Sr7NiRh8Te8O48 (P1) / DFT (r2SCAN) / atomic volume 14 Å³/atom
La36Mo5SeO72 (No. 2) / DFT (r2SCAN) / atomic volume 16 Å³/atom
AlZr3N4 (No. 221) / r2SCAN+rVV10 / atomic volume 11 Å³/atom
chalcopyrite-type zinc tin antimonide / DFT (r2SCAN) / atomic volume 32 Å³/atom
Pb3GeS4 (Pm) / DFT (r2SCAN) / atomic volume 26 Å³/atom
Ba3SnO5 (No. 140) / DFT (r2SCAN) / atomic volume 18 Å³/atom
GdV3O9 (No. 11) / r2SCAN+rVV10 / atomic volume 11 Å³/atom
ordered Ba1.875Sr0.125Cu2O3 (No. 8) / r2SCANh / atomic volume 21 Å³/atom
TaBe12 (No. 139) / DFT (r2SCAN) / atomic volume 9 Å³/atom
BaMg2Si2O7 (No. 63) / r2SCAN+rVV10 / atomic volume 14 Å³/atom; vs observed: BaMg2Si2O7 (C2/c): volume 13.19 Å³/atom (diffraction)
Lu2AuZn (No. 225) / DFT (r2SCAN) / atomic volume 21 Å³/atom
Th3AsN3 (No. 160) / r2SCAN+rVV10 / atomic volume 19 Å³/atom